{"formula": "Cs3KPd2Cl8", "sg": "Fmmm", "xc": "PET-OMAD-S (machine-learned potential)", "average volume per atom [A^3/atom]": 34.2}
{"formula": "Ge₂N₂O", "sg": "Imm2", "xc": "r2SCAN", "average volume per atom [A^3/atom]": 13.8, "observed": "Ge2N2O (Cmc21): volume = 13.68 Å³/atom (diffraction)"}
{"formula": "Pb₂HfTiO₆", "sg": "P4/mmm", "xc": "SevenNet-l3i5 (machine-learned potential)", "average volume per atom [A^3/atom]": 13.4}
{"formula": "Ga2PSb", "sg": "P3m1", "xc": "LDA", "average volume per atom [A^3/atom]": 23.6}
{"formula": "Sn₇S₂Se₅", "sg": "C2/m", "xc": "PBEsol", "average volume per atom [A^3/atom]": 25.6}
{"formula": "GeCSi6", "sg": "Pm", "xc": "optB88-vdW", "average volume per atom [A^3/atom]": 18.0}
{"formula": "RuTeSe", "sg": "Pmn2₁", "xc": "PBEsol", "average volume per atom [A^3/atom]": 20.2}
{"formula": "IrPdGe", "sg": "P4/nmm", "xc": "PBE", "average volume per atom [A^3/atom]": 16.0}
{"formula": "GaAlNAs", "sg": "P222₁", "xc": "LDA", "average volume per atom [A^3/atom]": 15.7}
{"formula": "MnS", "sg": "I4/mmm", "xc": "PBEsol", "average volume per atom [A^3/atom]": 15.1, "observed": "MnS (F-43m): volume = 21.95 Å³/atom (diffraction)"}
{"formula": "LiAuSn", "sg": "P6₃/mmc", "xc": "PBE", "average volume per atom [A^3/atom]": 20.0, "observed": "volume = 19.01 Å³/atom (diffraction)"}
{"formula": "ScZnInO₄", "sg": "R3m", "xc": "MACE-MPA-0 (machine-learned potential)", "average volume per atom [A^3/atom]": 13.1}
{"formula": "delta-GaSe", "xc": "r2SCAN+D3(BJ)", "average volume per atom [A^3/atom]": 24.5, "observed": "volume = 24.41 Å³/atom (diffraction)"}
{"formula": "Al", "sg": "Fm-3m", "xc": "PBE", "average volume per atom [A^3/atom]": 16.6, "observed": "volume = 16.41 Å³/atom (diffraction)"}
{"formula": "SnHfN₂", "sg": "Ima2", "xc": "PET-OMat-S (machine-learned potential)", "average volume per atom [A^3/atom]": 17.4}
{"formula": "NiAs-type SnCu", "sg": "P63/mmc", "xc": "PBEsol", "average volume per atom [A^3/atom]": 18.3, "observed": "volume = 19.33 Å³/atom (diffraction)"}
{"formula": "RbBa₂PCl₂", "sg": "P-6m2", "xc": "PBEsol", "average volume per atom [A^3/atom]": 34.7}
{"formula": "CdSbGaS₄", "sg": "C2", "xc": "SevenNet-0 (machine-learned potential)", "average volume per atom [A^3/atom]": 26.5}
{"formula": "Sc₂TaNbO₈", "sg": "Cm", "xc": "PBE", "average volume per atom [A^3/atom]": 13.1}
{"formula": "TiNbO₄", "sg": "I-4m2", "xc": "MACE-MPA-0 (machine-learned potential)", "average volume per atom [A^3/atom]": 12.5}
{"formula": "ReW₂O₉", "sg": "P-3m1", "xc": "LDA", "average volume per atom [A^3/atom]": 13.5}
{"formula": "Ge₄ZrNbTi₂O₁₆", "sg": "I222", "xc": "PBEsol", "average volume per atom [A^3/atom]": 11.6}
{"formula": "W₂GeSi", "sg": "P-6m2", "xc": "PET-OMat-S (machine-learned potential)", "average volume per atom [A^3/atom]": 15.5}
{"formula": "Fe3Ni2", "sg": "R-3m", "xc": "EAM (force field)", "average volume per atom [A^3/atom]": 11.6}